compound & space group & system & theory & remark & result & measured \\
\hline
YAG (YAG) & - & Y-site Ti (Ti_{Y}), under the most favorable growth conditions for the defect & r2SCAN with HSE06 band edges & - & defect formation energy at the valence band maximum (q = 0) 0.90 eV & - \\
orthorhombic Ca3Ge & No. 63 & - & DFT-r2SCAN & - & magnetization M 0.00 μB/atom & - \\
orthorhombic SnGeTe2 & No. 62 & hole transport & r2SCAN + spin-orbit coupling & The undoped crystal's own electrons and holes change the coefficient by 10 μV/K or more up to 10¹⁸ per cm³ at 300 K, up to 10¹⁹ at 600 K and up to 10²⁰ at 900 K, and the second set's often at heavier doping and lower temperature too. Those values, of which some even have their sign reversed, hang on the gap, and on giving electrons and holes the same relaxation time. r2SCAN usually makes a gap too narrow. HSE06 gives these bands a gap of 0.47 eV & thermoelectric power at 900 K and a carrier density of 1e+18 cm⁻³ -100 uV/K; thermoelectric power at 900 K and a carrier density of 1e+19 cm⁻³ -59 uV/K; thermoelectric power at 900 K and a carrier density of 1e+20 cm⁻³ 174 uV/K; thermoelectric power at 900 K and a carrier density of 1e+21 cm⁻³ 89 uV/K & - \\
tetragonal GeV4Se8 & No. 119 & - & r2SCAN + spin-orbit coupling & - & magnetocrystalline anisotropy constant 0.062 MJ/m³; anisotropy energy E_ani 0.027 meV per magnetic atom; μ₀H_a 0.48 T; hardness parameter κ 0.87; theoretical (BH)_max 20 kJ/m³ & - \\
Au2CuGa & Amm2 & 197Au Mössbauer spectrum & DFT-r2SCAN & - & Au quadrupole splitting -0.92 mm/s; EFG tensor eigenvalue Vzz for Au -8.39 ×10²¹ V/m²; EFG asymmetry parameter η at the Au site 0.42 & - \\
hexagonal ferric selenite & No. 176 & - & DFT (LDA) & - & unit cell dimension a 7.546 Å; c-axis lattice parameter 6.968 Å & a = 7.872, c = 7.326 Å (single crystal, single-crystal X-ray diffraction) \\
orthorhombic Mg2(SeO3)F2 & No. 62 & interstitial F (F_{i}), under the most favorable growth conditions for the defect & r2SCAN with HSE06 band edges & - & defect formation energy at the valence band maximum (q = +1) 0.72 eV & - \\
tetragonal LaCeCu2O2S2 & No. 99 & - & DFT-r2SCAN & - & cohesive energy per atom 5.65 eV atom⁻¹; theoretical density 6.25 g cm⁻³ & - \\
ZnWF6 & R-3 & - & r2SCAN + spin-orbit coupling & may be wrong, to judge by measurements & magnetocrystalline anisotropy constant -46.5 MJ/m³; anisotropy energy E_ani -31 meV per magnetic atom & - \\
SrNi3Ir2 & Cmcm & - & DFT-r2SCAN & - & Ir quadrupolar coupling constant CQ (absolute value) 239 MHz; highest Ir NQR frequency 127 MHz & - \\
monoclinic AlVTe2O8 & No. 14 & r2SCAN+rVV10 optimized structure & G0W0@PBE & - & computed bandgap 4.45 eV & band gap = 2.9 eV (UV-vis diffuse reflectance) \\
CaLaMg2Au4 & P4/mmm & - & DFT-r2SCAN & - & EFG tensor eigenvalue Vzz for Au 1.46 ×10²¹ V/m²; EFG asymmetry parameter η at the Au site 0.64 & - \\
rhombohedral SbSiTe3 & No. 148 & Te-site F (F_{Te}) & DFT-HSE06 & - & (+/0) charge transition level above the VBM 0.64 eV; donor ionization energy (+/0) 0.29 eV & - \\
tetragonal Ti2PdSn & No. 139 & - & DFT-r2SCAN & - & K/μ 3.36 & - \\
monoclinic RhPtCu2 & No. 12 & - & DFT-r2SCAN & - & EFG tensor eigenvalue Vzz for Pt 2.30 ×10²¹ V/m²; EFG asymmetry parameter η at the Pt site 0.44 & - \\
Ca2GaGeP & P21/m & electrons & r2SCAN + spin-orbit coupling & The undoped crystal's own electrons and holes change the coefficient by 10 μV/K or more up to 10¹⁹ per cm³ at 300 K, up to 10²⁰ at 600 K and up to 10²⁰ at 900 K, and the second set's often at heavier doping and lower temperature too. Those values, of which some even have their sign reversed, hang on the gap, and on giving electrons and holes the same relaxation time. r2SCAN usually makes a gap too narrow. HSE06 gives these bands a gap of 0.34 eV & thermoelectric power at 300 K and a carrier density of 1e+18 cm⁻³ 14 uV/K & - \\
3R-WS2 & R3m & Cl on S's site, site 3a at 0 0 0.42 & DFT-HSE06 & - & (+/0) charge transition level above the VBM 1.19 eV; donor ionization energy (+/0) 0.42 eV; acceptor ionization energy (0/-) 1.51 eV; (0/-) charge transition level below the CBM 0.10 eV & - \\
tetragonal Co3NiGa4 & No. 123 & - & r2SCAN + spin-orbit coupling & - & magnetocrystalline anisotropy constant 0.074 MJ/m³; anisotropy energy E_ani 0.014 meV per magnetic atom & - \\
monoclinic Ag2HgSiSeS3 & No. 8 & - & DFT-r2SCAN & - & √⟨u²⟩ per Cartesian component for Ag at 0 K 0.060 Å; √⟨u²⟩ per Cartesian component for Hg at 0 K 0.049 Å; √⟨u²⟩ per Cartesian component for Si at 0 K 0.050 Å; √⟨u²⟩ per Cartesian component for Se at 0 K 0.047 Å; √⟨u²⟩ per Cartesian component for S at 0 K 0.055 Å & - \\
orthorhombic Ca2Rh3Ir2B4 & No. 69 & - & DFT-r2SCAN & - & Ir quadrupolar coupling constant CQ (absolute value) 590 MHz; highest Ir NQR frequency 301 MHz & - \\
orthorhombic BaIr2Al3 & No. 63 & - & DFT-r2SCAN & - & EFG tensor eigenvalue Vzz for Ir -32.3 ×10²¹ V/m²; EFG asymmetry parameter η at the Ir site 0.02 & - \\
tetragonal Ag2BeSiSe4 & No. 82 & - & DFT-r2SCAN & - & 298 K rms displacement ⟨u_c²⟩^(1/2) of silver atoms 0.177 Å; r.m.s. amplitude of thermal vibration of Ag transverse to the c-axis at T = 298 K 0.164 Å; 298 K rms displacement ⟨u_c²⟩^(1/2) of beryllium atoms 0.116 Å; r.m.s. amplitude of thermal vibration of Be transverse to the c-axis at T = 298 K 0.115 Å; 298 K rms displacement ⟨u_c²⟩^(1/2) of silicon atoms 0.096 Å; r.m.s. amplitude of thermal vibration of Si transverse to the c-axis at T = 298 K 0.096 Å & - \\
hexagonal YAuGa & No. 194 & - & DFT-r2SCAN & - & EFG tensor eigenvalue Vzz for Au 33.4 ×10²¹ V/m²; EFG asymmetry parameter η at the Au site 0.00; Au quadrupolar coupling constant CQ (absolute value) 441 MHz; highest Au NQR frequency 221 MHz & - \\
Sr5Co3F19 & Cc & - & r2SCAN+U & - & nearest-neighbour Co–F distance 1.82 Å; nearest-neighbour Sr–F distance 2.36 Å & - \\